Ga3InSe3Te [P3m1, no. 156], Al_Ga center (next to 1 Ga and 3 Se), 1 in 12
functional: PBE+D3
computed widest gap near the Fermi level: 0.207 eV
computed gap between filled and empty levels: 0.207 eV

AlGa3O6 [R3, no. 146], Ge_Ga center (site 2 of 3), 16.7% Ge
functional: r²SCANh
computed widest gap near the Fermi level: 2.882 eV
computed gap between filled and empty levels: 0.370 eV
net spin moment of the cell: 1 μB
largest spin moment on one atom: 0.212 μB
experiment: Al0.5Ga1.5O3 (alloy, monoclinic beta, C2/m): band gap 5.15 eV (film, XPS energy loss onset)